First-principles data

compound  symmetry  system  method  remark  result  experiment
LiMg2Pt  Fm-3m  +1% biaxial strain in the (001) plane, other dimensions held  DFT-PBEsol  -  mean distance to the nearest neighbour 2.775 Å; shortest distance from Pt to its first shell of neighbours 2.775 Å; longest distance from Pt to its first shell of neighbours 2.775 Å  -
Ba3SrMo4O16  P1  -  PET-OMAD-S (machine-learned potential)  -  volume 15.9 Å³/atom  -
PdNi3  Fm-3m  -  DFT-PBE  -  density of states within about 0.2 eV of the Fermi level 1.512 states/eV per atom; mean Fermi velocity 2.525 10⁵ m/s; spin polarisation near the Fermi level -56.61 %; largest spin moment on one atom 0.647 μB  -
In2AsSb  P3m1  +3% biaxial strain in the (0001) plane  DFT-PBE  -  lowest optical phonon at the zone centre (negative if imaginary) 31.45 cm⁻¹  -
cubic BP  -  -  GFN1-xTB (tight binding)  -  volume 12.0 Å³/atom  volume = 11.68 Å³/atom (diffraction)
WMoGeSi3  Amm2  +3% strain along [100], no Poisson relaxation  DFT-PBE  -  mean distance to the nearest neighbour 2.621 Å; shortest distance from Mo to its first shell of neighbours 2.649 Å; longest distance from Mo to its first shell of neighbours 2.703 Å  -
C  -  sheet, +4% uniaxial strain in its plane, at right angles to a shortest lattice vector, other dimensions held  CHGNet 0.3.0 (machine-learned potential)  without LO-TO splitting  highest zone-center phonon frequency 1135 cm-1  -
NdMn2Si2  I4/mmm  +2.25% uniaxial deformation along [110]  r2SCAN+rVV10  -  density of states within about 0.2 eV of the Fermi level 0.762 states/eV per atom; spin polarisation near the Fermi level -20.19 %; largest spin moment on one atom 2.976 μB; uniaxial stress, positive in tension 3.904 GPa  unstrained NdMn2Si2 (I4/mmm): ordered moment = 2.83 μB (for Nd, 1.6 K, neutron diffraction)
Ge5Si7  Cm  (001) in-plane biaxial strain of +1%, no out-of-plane cell relaxation  MACE-MPA-0 (machine-learned potential)  -  energy relative to the unstrained cell 2.397 meV/atom; mean in-plane stress, positive in tension 1.737 GPa  -
Fe6Co6PtNi  P4mm  biaxial ε_∥ = +0.5%, (100) plane  DFT-PBE  -  volume 11.8 Å³/atom  -
NaYAsBr  R3m  +2% biaxial strain in the (0001) plane, other dimensions held  PET-OMAD-S (machine-learned potential)  -  lowest optical phonon at the zone centre (negative if imaginary) 67.23 cm⁻¹  -
In4Al2P3Sb3  Cm  -  DFT-PBEsol  without LO-TO splitting  highest zone-center phonon frequency 359 cm-1  -
HfTi2SiO8  C2/m  -  DFT-HSE06  -  calculated smallest direct gap 3.441 eV  -
TiBiSc2O6  R3  -  DFT-r2SCAN  -  largest spin moment on one atom 0.479 μB  -
CaSc2Ge2  P4mm  -  PET-OMAD-S (machine-learned potential)  -  volume 29.3 Å³/atom  -
In2AlN3  C2/m  -  PET-OMAD-S (machine-learned potential)  -  formation energy -0.19 eV/atom  -